We ran TASK on Al2GaInN4 (P-42m) ((110)-plane biaxial strain: +2.4%, cell clamped out of plane) and found that its theoretical direct gap E_g,dir is 2.666 eV. We ran HSE06 on ZrCa6S8 (Fm-3m) and found that its theoretical direct gap E_g,dir is 3.103 eV. We ran LDA on CuLi4NBrCl (Imm2) and found that its theoretical direct gap E_g,dir is 1.147 eV. We ran r2SCANh on Zn3HgMgS5 (R3m) and found that its theoretical direct gap E_g,dir is 1.997 eV. We ran WC on HfZrBa2O6 (Fm-3m) and found that its theoretical direct gap E_g,dir is 3.337 eV. We ran HSE06 on CuLaS2 (Pmma) and found that its theoretical direct gap E_g,dir is 1.385 eV. We ran r²SCAN on GeTiO4 (Cmmm) and found that its theoretical direct gap E_g,dir is 1.712 eV. We ran PBEsol on PtHfS4 (P-3m1) (+2% equibiaxial strain in (0001)) and found that its theoretical direct gap E_g,dir is 1.222 eV. We ran HSE06 on Zn2CaSrCl8 (I-4) ([001], [110] shear strain component = +1.8%) and found that its theoretical direct gap E_g,dir is 5.941 eV. When GaTe (R-3m) is calculated with HSE06+D3(BJ), the theoretical direct gap E_g,dir is 1.250 eV. When GaTe (P63/mmc) is measured, the smallest direct gap is 1.45 eV (film, optical transmission). When CdSe (Fm-3m) is calculated with HSE06 (remark: doubtful), the theoretical direct gap E_g,dir is 1.807 eV. Measurements on CdSe (P63mc) find a band gap of 1.74 eV (300 K). When CaRbCsCl4 (I4mm) ((001)-plane biaxial strain: +2.4%, cell clamped out of plane) is calculated with HSE06, the theoretical direct gap E_g,dir is 6.279 eV. We ran WC on NaCsSe (P-6m2) (using the CsNaS cell parameters) and found that its theoretical direct gap E_g,dir is 1.856 eV. When YRbSe2 (R3m) is calculated with HSE06, the theoretical direct gap E_g,dir is 3.571 eV. When dimagnesium carbide (Mg2C) (Fm-3m) (+1.5% equibiaxial strain in (110)) is calculated with HSE06, the theoretical direct gap E_g,dir is 2.078 eV. When Al2MgGeO6 (R3) is calculated with AM05, the theoretical direct gap E_g,dir is 4.653 eV.